orthorhombic Ba1 Mg1 O7 S2 in No. 40 by r2SCAN -> volume 12.6 Å^3/atom
4H-SiC by PBEsol -> calculated lowest direct band-gap energy E_dir 3.234 eV; vs expt.: SiC (cubic, F-43m): smallest direct gap = 6.0 eV (300 K)
orthorhombic O6 Pb1 Sr2 Zr1 in No. 38, pressure: 2 GPa by PBEsol -> volume 14.5 Å^3/atom
monoclinic ordered MoS1.75Se0.25 in No. 6 by LDA -> formation enthalpy -1.20 eV/atom
tetragonal ordered CoGa0.5Al0.5 in No. 123, -0.8% isotropic strain within the (100) plane by r2SCAN -> calculated energy gap 0.00 eV
Sc2HfO5 in Cmc21, -1.2% uniaxial strain along [100] by PBEsol -> cell length a 3.884 Å, length of lattice vector b 10.40 Å, lattice constant c 10.44 Å, volumetric mass density 5.488 g/cm³, average nearest-neighbour interatomic distance 2.024 Å, shortest O–X distance (X in the first shell) 1.984 Å
tetragonal ordered Mg0.5Zn0.5S in No. 115 by MACE-MPA-0 (machine-learned potential) -> arithmetic mean of the Voigt and Reuss shear moduli 24.35 GPa, Young's modulus E in the Hill approximation 64.80 GPa, elastic stiffness coefficient c11 107.1 GPa, elastic stiffness coefficient c12 29.61 GPa, elastic stiffness coefficient c13 53.98 GPa, elastic stiffness coefficient c33 84.32 GPa
rhombohedral Hg1 Li1 in No. 166 by PBEsol -> volume 19.2 Å^3/atom; vs expt.: Hg1 Li1 (Pm-3m): volume = 17.76 Å³/atom (diffraction)
rhombohedral ordered Ga0.8Al0.2As in No. 160 by PET-OMAD-S (machine-learned potential) -> bulk modulus B_0 64 GPa
triclinic ordered AgMg0.5Hg0.5AsS3 in No. 1, uniaxially strained by +0.75% along [100] by mBJ -> harmonic mean of the directional hole effective masses 1.360 m_e
In2GaSe3, sheet, -1% uniaxial strain along a shortest lattice vector by HSE06@PBE -> valence band maximum below the vacuum level 6.28 eV
rhombohedral Al2 O6 Sr1 Zr1 in No. 155 by vdW-DF-C09 -> effective mass of electrons 1.42 m_e
cubic Co1 O4 Ru2 in No. 227 by PET-OMat-S (machine-learned potential) -> lowest zone-centre optic mode frequency (negative when imaginary) -137.9 1/cm
ordered ZrS1.25Se0.75, two-dimensional structure, under an in-plane biaxial strain of +0.8% by GFN1-xTB (tight binding) (remark: doubtful) -> harmonic mean of the directional hole effective masses 0.585 m_e
monoclinic ordered Hf0.5Zr0.5SeTe in No. 10, ε = +2.4% along [001], all other strain components zero by rVV10 -> DOS within ~0.2 eV of E_F 0.156 states/eV per atom, energy relative to the unstrained structure 4.280 meV per atom, uniaxial stress σ (positive in tension) 1.991 GPa
In2Al2As2SbP in Pm, +2% biaxial strain in the (100) plane by PBE -> calculated energy gap 0.29 eV